DFT results

HSEsol run on Cu2 S4 Sn1 Zn1 in I-4 finished: formation energy = -0.61 eV/atom; vs experimental value: formation enthalpy = -467.6 kJ/mol
GGA-PBEsol run on Al3 U1 in Pm-3m finished: lattice constant a = 4.217 Å; vs experimental value: a = 4.287 Å (cubic)
MS2 run on Cl3 Re1 in R-3m (remark: it relaxed far from the starting structure) finished: volume = 28.7 Å³/atom; vs experimental value: volume = 26.13 Å³/atom (diffraction)
GGA-PBE run on rock-salt EuO finished: elastic constant C33 = 196 GPa, elastic constant C44 = 55.8 GPa, elastic constant C66 = 55.8 GPa; vs experimental value: C44 = 54.2 GPa (78 K)